DFT results

[GGA-PBEsol] Hf4InSn (space group Cmmm): density of states within about 0.2 eV of the Fermi level = 0.501 states/eV per atom
[GGA-PBEsol] intermetallic Nb3Ni2 (space group P63/mmc): density of states within about 0.2 eV of the Fermi level = 1.258 states/eV per atom
[HSE06 hybrid DFT] MnFe5GeGa (space group Amm2), uniaxial strain ∥ [010]: +1.5%: density of states within about 0.2 eV of the Fermi level = 0.319 states/eV per atom, spin polarisation near the Fermi level = -17.18 %, largest spin moment on one atom = 4.009 μB
[r2SCAN meta-GGA] intermetallic Ta3Os (space group Pm-3n), under uniaxial strain of +1.5% in the [110] direction, other dimensions fixed: density of states within about 0.2 eV of the Fermi level = 0.570 states/eV per atom, energy relative to the unstrained cell = 4.714 meV/atom, uniaxial stress, positive in tension = 5.861 GPa
[GGA-PBEsol] SrS4 (strontium tetrasulfide) (space group C2/c): density of states within about 0.2 eV of the Fermi level = 0.500 states/eV per atom
[rMGGAC] TiAl3-type VPt3, under biaxial strain of +1.5% in the (100) plane: density of states within about 0.2 eV of the Fermi level = 0.826 states/eV per atom, mean Fermi velocity = 3.574 10⁵ m/s, spin polarisation near the Fermi level = 53.12 %, largest spin moment on one atom = 1.188 μB [measured: unstrained VPt3 (phase not stated): ordered moment 1 μB (for V, 1.7 K, atomically ordered)]
[r2SCAN meta-GGA] intermetallic AuAg4Zn4 (space group I4/mmm): density of states within about 0.2 eV of the Fermi level = 0.271 states/eV per atom, shear modulus (Hill average) = 20.01 GPa, Young's modulus (Hill average) = 56.54 GPa, elastic constant C11 = 136.7 GPa, elastic constant C12 = 90.56 GPa, elastic constant C13 = 107.2 GPa
[r2SCAN meta-GGA] MoAu4Ni3 (space group I4/mmm), at 6 GPa: density of states within about 0.2 eV of the Fermi level = 0.893 states/eV per atom, spin polarisation near the Fermi level = -20.33 %, largest spin moment on one atom = 1.607 μB
[HSE06 hybrid DFT] intermetallic FeNi2Ga (space group P4/mmm), under 5 GPa: density of states within about 0.2 eV of the Fermi level = 0.227 states/eV per atom, spin polarisation near the Fermi level = 9.90 %, largest spin moment on one atom = 3.175 μB
[OFR2] intermetallic HfGaIr2 (space group Fm-3m), in the HfMnIr2 lattice: density of states within about 0.2 eV of the Fermi level = 1.009 states/eV per atom, mean Fermi velocity = 2.667 10⁵ m/s
[MS-PBEl] BePbSn2As4 (beryllium lead tin arsenide) (space group I-4): density of states within about 0.2 eV of the Fermi level = 0.476 states/eV per atom
[PBEsol+SOC] In6Al2O (indium aluminum oxide) (space group Fm-3m): density of states within about 0.2 eV of the Fermi level = 0.470 states/eV per atom
[MS1] intermetallic VRu3 (space group P63/mmc): density of states within about 0.2 eV of the Fermi level = 1.348 states/eV per atom
[r2SCAN+SOC] Hf2Ge (hafnium germanide) (space group I4/mcm), uniaxial strain ∥ [001]: +1.5% (remark: doubtful): density of states within about 0.2 eV of the Fermi level = 0.363 states/eV per atom
[TM] Mn3Pt (space group Pm-3m), spins up-up-down: density of states within about 0.2 eV of the Fermi level = 0.646 states/eV per atom, mean Fermi velocity = 3.577 10⁵ m/s, spin polarisation near the Fermi level = -18.63 %, largest spin moment on one atom = 3.034 μB [measured: Mn3Pt (Pm-3m): ordered moment 3 μB (for Mn, give or take 0.3, at 77 K, by neutron diffraction, on a powder)]
[r2SCAN-L] intermetallic TiMn2Ga (space group Fm-3m), in the TiRu2Ga lattice (remark: doubtful): density of states within about 0.2 eV of the Fermi level = 0.539 states/eV per atom, mean Fermi velocity = 2.328 10⁵ m/s, spin polarisation near the Fermi level = -7.89 %, largest spin moment on one atom = 2.254 μB
[HLE17] intermetallic TiVPd4 (space group C2/m): density of states within about 0.2 eV of the Fermi level = 0.983 states/eV per atom
[AM05] intermetallic Li4Ag3 (space group I4/mmm): density of states within about 0.2 eV of the Fermi level = 0.313 states/eV per atom
[r2SCAN meta-GGA] WGaP (tungsten gallium phosphide) (space group C2), under biaxial strain of +3% in the (001) plane: density of states within about 0.2 eV of the Fermi level = 0.294 states/eV per atom, energy relative to the unstrained cell = 20.50 meV/atom, mean in-plane stress, positive in tension = 7.314 GPa
[MS-PBEl] intermetallic Mg5Zr3 (space group I4/mmm), -4.5% (001) biaxial strain, out-of-plane dimension fixed: density of states within about 0.2 eV of the Fermi level = 0.873 states/eV per atom, energy relative to the unstrained cell = 38.53 meV/atom, mean in-plane stress, positive in tension = -6.745 GPa
[GGA-PBEsol] Au4B (gold boride) (space group R-3m), under biaxial strain of -2.4% in the (0001) plane: density of states within about 0.2 eV of the Fermi level = 0.376 states/eV per atom, energy relative to the unstrained cell = 9.879 meV/atom, mean in-plane stress, positive in tension = -4.205 GPa
[HSE06 hybrid DFT] Nb3MoC2N2 (space group P3m1): density of states within about 0.2 eV of the Fermi level = 0.187 states/eV per atom
[HSE06 hybrid DFT] intermetallic Y3Pt2Ag3 (space group P-62m): density of states within about 0.2 eV of the Fermi level = 0.543 states/eV per atom
[GGA-PBEsol] HfTi5C2 (hafnium titanium carbide) (space group Pm): density of states within about 0.2 eV of the Fermi level = 0.897 states/eV per atom
[HISS] Ru2Ni3Al3Si2 (space group Amm2), +3% biaxial strain in the (001) plane, other dimensions held: density of states within about 0.2 eV of the Fermi level = 0.173 states/eV per atom, energy relative to the unstrained cell = 32.68 meV/atom, mean in-plane stress, positive in tension = 13.70 GPa
[r2SCAN meta-GGA] La2Pd4GaAl3 (space group P-4m2), -3.6% uniaxial strain along [001] (remark: doubtful): density of states within about 0.2 eV of the Fermi level = 0.551 states/eV per atom, energy relative to the unstrained cell = 3.950 meV/atom
[PBEsol+SOC] DyFe3B2 (dysprosium iron boride) (space group P6/mmm) (remark: doubtful): density of states within about 0.2 eV of the Fermi level = 1.389 states/eV per atom
[HSE06 hybrid DFT] intermetallic Ir5Pd (space group P4/mmm), in the Pt5Pd lattice: density of states within about 0.2 eV of the Fermi level = 0.842 states/eV per atom, shear modulus (Hill average) = 149.0 GPa, Young's modulus (Hill average) = 369.6 GPa, elastic constant C11 = 412.3 GPa, elastic constant C12 = 132.5 GPa, elastic constant C13 = 163.9 GPa
[HSE06 hybrid DFT] CsCl-type RhIn (space group Pm-3m), under biaxial strain of +1% in the (110) plane: density of states within about 0.2 eV of the Fermi level = 0.326 states/eV per atom, mean Fermi velocity = 7.286 10⁵ m/s
[GGA-PBEsol] intermetallic PtAgCuAl (space group Pmmm), +1.5% [010]/[100] shear strain: density of states within about 0.2 eV of the Fermi level = 0.383 states/eV per atom, mean Fermi velocity = 6.835 10⁵ m/s, energy relative to the unstrained cell = 0.994 meV/atom, shear stress = 1.462 GPa
[r2SCAN meta-GGA] AlSb (aluminum antimonide) (space group R-3m), under 2 GPa: density of states within about 0.2 eV of the Fermi level = 0.488 states/eV per atom, mean Fermi velocity = 14.51 10⁵ m/s
[WC] C15 TaV2: density of states within about 0.2 eV of the Fermi level = 1.500 states/eV per atom